Calculated properties

When Be3HgS2Se2 (R3m) is calculated with DFT (PBE), the calculated lowest direct bandgap is 0.571 eV. We ran GLLB-SC on a (0001)-cut slab of CO2 (approx. thickness 8 Å, S instead of the outermost O) and found that its calculated lowest direct bandgap is 4.429 eV. We ran DFT (PBEsol) on a (0 1 0)-oriented AlH3 surface (Pnnm) (7.3 Å thick film) (remark: doubtful: the cells may differ in a second way, such as a distortion that only some of them made, so their differences needn't come from the stated change) and found that its calculated lowest direct bandgap is 2.532 eV. Experiment gives bulk AlH3 (R-3c) an optical gap of 3.72 eV (powder, UV-vis diffuse reflectance absorption edge). When a (1 0 0)-oriented ordered Hf0.5Zr0.5O2 surface (Pmmn) (8.9 Å thick film) is calculated with DFT (PBEsol), the calculated lowest direct bandgap is 3.157 eV. We ran HSE06@PBE on the (10-10) surface of InAlS3 (R-3) (7.3 Å film) and found that its calculated lowest direct bandgap is 2.426 eV. We ran HSE03 on SnZnSe2 (R3m) and found that its calculated lowest direct bandgap is 0.745 eV. We ran HSE03 on a (11-20)-oriented CuPt-ordered In0.5Al0.5P surface (4.0 Å thick film) and found that its calculated lowest direct bandgap is 2.722 eV. In experiments on In0.5Al0.5P (zincblende random alloy, F-43m), the smallest direct gap is 2.6 eV (film, low-temperature optical absorption). We ran HSE06@PBE on α-PbO (P4/nmm) and found that its calculated lowest direct bandgap is 3.232 eV. Experimentally, PbO (P4/nmm) has a smallest direct gap of 2.84 eV (300 K, optical absorption).